Formula; Symmetry; experiment; Theory; Remark; Result
AlAgSc; #194; -; r2SCAN meta-GGA; -; "optical reflectivity R at 450 nm 39 %; optical reflectivity R at 550 nm 47 %; optical reflectivity R at 633 nm 58 %; optical reflectivity R at 650 nm 60 %"
ScY₂Si₂; #127; -; r2SCAN meta-GGA; -; calculated band gap 0.00 eV
BaMn₂P₄O₁₄; #2; -; r2SCAN+U; -; "Mn quadrupolar coupling magnitude 44.6 MHz; highest Mn NQR frequency 13.3 MHz"
CoNb; #62; -; r2SCAN meta-GGA; With all its spins parallel, the crystal lies 40 meV per spin above this order in r2SCAN, which is far less than in the model. So its spins don't follow the model, and none of these values can be relied on; avg. spin mag. moment per Co (own + induced) 0.73 μB
CoMg₃La₄; #123; -; r2SCAN + SOC; -; "orbital magnetic moment of cobalt with spins along c 0.067 μB; orbital moment per Co atom (M ∥ a) 0.063 μB"
ZrS₂; #166; ZrS2 (1T octahedral layered, P-3m1): band gap = 1.68 eV; HSE06 hybrid DFT; -; "calculated Eg^dir 2.48 eV; calculated band gap including spin-orbit coupling 1.59 eV"
Ca₄BiO₁₃P₃; #11; -; r2SCAN shifted to the HSE06 gap + SOC; -; "index of refraction for b-polarized light (589 nm) 1.78; refractive index n at 26° from [100] (λ = 589 nm) 1.80; n at 589 nm along the indicatrix axis 56° from the crystallographic c axis 1.83"
Zn₈AgMg₃; #156; -; r2SCAN meta-GGA; -; formation enthalpy -0.14 eV/atom
V₂CrAg₂S₆; #12; -; r2SCAN meta-GGA; -; "nearest-neighbour bond length d(V–S) 2.31 Å; nearest-neighbour bond length d(Ag–S) 2.36 Å; nearest-neighbour bond length d(Cr–S) 2.38 Å"
Zr4AgAuC2; Amm2; -; r2SCAN meta-GGA; -; "optical reflectivity R at 450 nm 42 %; optical reflectivity R at 550 nm 47 %; optical reflectivity R at 633 nm 51 %; optical reflectivity R at 650 nm 51 %"
SnZnMg₁₄; #187; -; r2SCAN meta-GGA; -; N(EF) 0.38 per eV per atom
C₁₄H₁₄MnN₁₀; #2; -; r2SCAN+rVV10; -; atomic volume 9.7 Å^3/atom